* HfAlSi in P3212: DFT-PBEsol N(E) within ~0.2 eV of E_F 0.779 states/eV per atom
* Mg2Y2ZnAu3 in I4mm: DFT-r2SCAN formation enthalpy -0.64 eV atom⁻¹
* pyrite-type PtSb2: DFT-HSE06 volume 22.5 Å³ per atom; vs expt.: volume = 22.28 Å³/atom (diffraction)
* Pd8Ga in I4/mmm, no. 139: GFN1-xTB (tight binding) volume 15.4 Å³ per atom
* ordered Hf0.25Zr0.75F2 in R3m, no. 160: rVV10 second-order elastic constant C13 21.21 GPa, second-order elastic constant C33 45.35 GPa, second-order elastic constant C44 15.43 GPa, ν (Hill average) 0.221
* Sr6S5Te in C2/m, no. 12, constrained to the Ba6S5Te lattice: DFT-HSE06 (remark: without LO-TO splitting) highest optical phonon frequency at Γ 195 cm-1
* Pt2TeSSe2 in C2/m: DFT-r2SCAN (remark: doubtful: it includes the strain energy of another functional's geometry) energy of mixing ΔE_mix (reference states: PtSSe and PtTeSe, both in space group P2/m) 18.22 meV/atom
* ZrV2C2 in Immm, no. 71: DFT-PBEsol N(E) within ~0.2 eV of E_F 0.367 states/eV per atom, Voigt–Reuss–Hill shear modulus 144.4 GPa, Young's modulus (Voigt–Reuss–Hill average) 350.9 GPa, ν (Hill average) 0.215, polycrystalline longitudinal sound velocity 8.153 km s⁻¹, polycrystalline transverse sound velocity 4.912 km s⁻¹
* InS in Pnnm, no. 58, -1% (100) biaxial strain: DFT-r2SCAN lattice constant a 4.806 angstrom, unit cell dimension b 10.55 angstrom, cell parameter along the c axis 3.924 angstrom, mass per unit volume 4.904 g/cm3, average nearest-neighbor distance 2.520 angstrom, shortest S–neighbor distance in the first coordination shell 2.520 angstrom; vs expt.: InS (Pnnm): a = 4.443, b = 10.642, c = 3.94 Å (diffraction, on the paper's own axes); unstrained InS (Pnnm): density = 5.18 g/cm³
* cubic CaHfF6: DFT-PBEsol K_0 62 GPa
* In2B2O4SeS in Cm: SevenNet-0 (machine-learned potential) volume 18.2 Å³ per atom
* BaCu2SiSe2Te2 in C2: r2SCAN+D3(BJ)-ATM conduction-band effective mass 0.47 m_e
* LiNi7 in Fm-3m, no. 225: PET-OMat-S (machine-learned potential) formation enthalpy -0.03 eV atom⁻¹
* Pt2Cu2AsPS4 in Cm, no. 8: r2SCAN+SOC formation enthalpy -0.52 eV atom⁻¹
* BeMg3S2Te2 in R3m, no. 160: PET-OMat-S (machine-learned potential) formation enthalpy -0.98 eV atom⁻¹
* CdHfF6 in Fm-3m: DFT-r2SCAN minimum optical phonon frequency ω_min at the Γ point (imaginary modes negative) -30.43 cm-1
* ordered GaAs0.2Sb0.8 in Cm, no. 8: DFT-PBEsol formation enthalpy -0.15 eV atom⁻¹
* ordered Mg0.5Zn0.5Te in P-4m2, no. 115, -0.75% (001) biaxial strain: DFT-PBEsol minimum optical phonon frequency ω_min at the Γ point (imaginary modes negative) 38.42 cm-1, ⟨ε_∞⟩ 7.131, static refractive index n(0) averaged over directions 2.670, Δn (n_e − n_o) -0.042
* PbSnSe2 in P4/mmm, no. 123, biaxially strained by +1.6% in the (001) plane, cell otherwise fixed: BEEF-vdW (remark: without LO-TO splitting) highest optical phonon frequency at Γ 84 cm-1
* Al3Sn in Pm-3m, no. 221: DFT (LDA) N(E) within ~0.2 eV of E_F 0.406 states/eV per atom
* KCdSbBr6 in P312: DFT (LDA) (remark: doubtful) harmonic mean of the directional hole effective masses 1.957 m_e
* CaO in F-43m: DFT-PBEsol formation enthalpy -2.82 eV atom⁻¹; vs expt.: CaO (NaCl type, Fm-3m): formation enthalpy = -635.5 kJ/mol
* Y2AlSi2 in Immm, no. 71: optB88-vdW formation enthalpy -0.74 eV atom⁻¹
* RbMg4PAs2 in P4/mmm, no. 123: optPBE-vdW K_0 30 GPa